PET-OMat-S (machine-learned potential) gives TiMoCoAl (Pmmm) a bulk modulus of 163 GPa. PBE predicts that MgZnSe₂ (No. 115) has a mean electron effective mass of 0.14 m_e. PBE predicts that Au₄C₃ (No. 166) (under 2.5 GPa pressure) has a volume of 14.6 Å³/atom. r2SCAN gives Hf₄Ti₃N₇ (No. 12) a shortest distance from Ti to its first shell of neighbours of 2.160 Å and a longest distance from Ti to its first shell of neighbours of 2.285 Å. PBE gives Sr₂OF₂ (No. 65) a mean electron effective mass of 0.55 m_e. MACE-MPA-0 (machine-learned potential) gives Sc₂InAl₂N₅ (No. 166) (+2% [0001] uniaxial strain, lateral dimensions fixed) an energy relative to the unstrained cell of 5.152 meV/atom and a uniaxial stress, positive in tension of 7.718 GPa. PBEsol gives anticotunnite rubidium sulfide a formation energy of -1.02 eV/atom. Experiment gives Rb2S (Fm-3m) a formation enthalpy of -83.2 kcal/mol (298 K). PBE gives CoCu (No. 187) (biaxial ε_∥ = +1.6%, (10-10) plane) a lattice constant c of 4.332 Å, a density of 8.683 g/cm³, a mean distance to the nearest neighbour of 2.482 Å, a shortest distance from Cu to its first shell of neighbours of 2.482 Å, a longest distance from Cu to its first shell of neighbours of 2.611 Å and a strain normal to the (10-10) plane of -1.182 %. PBE predicts that GeSi₄ (No. 160) (+2% axial strain in the [0001] direction) has a lattice constant a of 3.891 Å, a lattice constant c of 48.71 Å, a density of 2.885 g/cm³, a mean distance to the nearest neighbour of 2.392 Å, a shortest distance from Ge to its first shell of neighbours of 2.407 Å and a longest distance from Ge to its first shell of neighbours of 2.457 Å. PBE gives K₃GaSe₃ (No. 14) a calculated band gap of 2.07 eV. GLLB-SC gives InAl₂N₃ (No. 36) a mean electron effective mass of 0.29 m_e. MACE-MPA-0 (machine-learned potential) gives GeHf5N8 (F-43m) a bulk modulus of 205 GPa. rev-vdW-DF2 gives Pt₃SeS₅ (No. 156) (biaxial ε_∥ = -1.5%, (0001) plane) a strain normal to the (0001) plane of 3.437 %. rev-vdW-DF2 gives Ge4STe3 (Pm) a shortest distance from S to its first shell of neighbours of 2.497 Å and a longest distance from S to its first shell of neighbours of 2.584 Å. r2SCAN predicts that ScAgSe2 (P212121) (on the lattice of LuAgSe2) has a calculated band gap of 1.15 eV. revPBE+D3(BJ) predicts that In₄Ga₄SSe₇ (No. 156) (biaxial ε_∥ = +1.5%, (0001) plane) has a hole mass (harmonic mean over directions) of 0.239 m_e. SevenNet-0 (machine-learned potential) gives TaNbN₂ (No. 156) a shear modulus (Hill average) of 48.26 GPa, a Young's modulus (Hill average) of 134.4 GPa, an elastic constant C11 of 262.2 GPa, an elastic constant C12 of 155.8 GPa, an elastic constant C13 of 163.0 GPa and an elastic constant C33 of 456.8 GPa. TASK predicts that W₂SSe₃ (No. 10) (+2% biaxial strain parallel to (001), zero out-of-plane strain) has a calculated band gap of 1.04 eV. PBE+D3(BJ) predicts that In₆Te₂Se₃S (No. 8) (biaxial ε_∥ = -3%, (010) plane) has a lattice constant a of 16.66 Å, a lattice constant b of 4.185 Å, a lattice constant c of 12.23 Å, a density of 5.658 g/cm³, a mean distance to the nearest neighbour of 2.649 Å and a shortest distance from S to its first shell of neighbours of 2.524 Å. PW91+SOC gives CuSiSb2 (P4/mmm) (at 2 GPa) (remark: doubtful) a mean Fermi velocity of 9.537 10⁵ m/s. PBE predicts that Tl2Na2PBr (P4mm) (remark: doubtful: the gap is so narrow that the bands may be inverted) has a hole mass (harmonic mean over directions) of 0.569 m_e. AM05 predicts that SrBaRu₂O₆ (No. 225) (-4.5% biaxial strain parallel to (001), zero out-of-plane strain) has a calculated band gap of 0.00 eV. r2SCAN gives ZrNb₂Mo₃Co₇ (No. 160) a net magnetic moment of 0.90 μB/atom. CHGNet 0.3.0 (machine-learned potential) gives RuNi3Si4 (Pm) (-0.5% biaxial strain in the (001) plane) an energy relative to the unstrained cell of 0.201 meV/atom and a mean in-plane stress, positive in tension of -0.428 GPa. PBE gives TiCoCu₂ (No. 99) (biaxial ε_∥ = +1%, (001) plane) (remark: doubtful) a mean in-plane stress, positive in tension of 2.673 GPa. PBEsol predicts that Ba₂SrPbO (No. 123) (biaxial ε_∥ = +1.2%, (001) plane) has a volume of 31.2 Å³/atom. PBEsol predicts that SnTi₂O₆ (No. 21) (remark: without LO-TO splitting) has a highest zone-center phonon frequency of 956 cm-1. r2SCAN predicts that ZnGeN2 (P21/c) has a calculated smallest direct gap of 1.825 eV. In the lab, ZnGeN2 (Pna21) shows a band gap of 3.2 eV (powder, diffuse reflectance at room temperature). PBE predicts that Ba₂ZrPbO₆ (No. 123) (remark: doubtful) has a hole mass (harmonic mean over directions) of 1.361 m_e. PBEsol gives HfVO₄ (No. 115) (under 3 GPa pressure) a largest spin moment on one atom of 0.857 μB. PBE predicts that NaInF₄ (No. 166) has an elastic Debye temperature of 317.0 K. PBE gives HfCo3B2 (R-3m) a net magnetic moment of 0.00 μB/atom.